Simulation summary

tetragonal ordered KMgP0.5Sb0.5 (P4mm, no. 99) by PET-OMat-S (machine-learned potential) → lowest optical phonon frequency at Γ (imaginary shown as negative) 80.69 cm^-1
rhombohedral CoV3Hf2 (R-3m, no. 166) by AM05 (remark: doubtful: it includes the strain energy of another functional's geometry) → ΔEf -0.2 eV per atom
NaAu3TiS4 (P-43m) by DFT-LDA (remark: doubtful: it includes the strain energy of another functional's geometry) → ΔEf -0.6 eV per atom
orthorhombic ordered Cs0.2Rb0.8I0.4Cl0.6 (Immm, no. 71) by HSE06 hybrid DFT → calculated VBM–CBM gap 5.0 eV
tetragonal In4LiF5 (I4/m, no. 87) by SCAN+rVV10 (remark: doubtful: it includes the strain energy of another functional's geometry) → ΔEf -2.1 eV per atom
cubic AuYCa2O6 (Fm-3m, no. 225) by optPBE-vdW → ΔEf -2.2 eV per atom
BaSr2Te3 (P-3m1) by DFT (PBEsol) → incompressibility 34 GPa
orthorhombic AlWO4 (Cmmm, no. 65) by HSE06 hybrid DFT → mean atomic volume 10 Å³ per atom; vs observed: AlWO4 (C2/m): volume 9.78 Å³/atom (diffraction)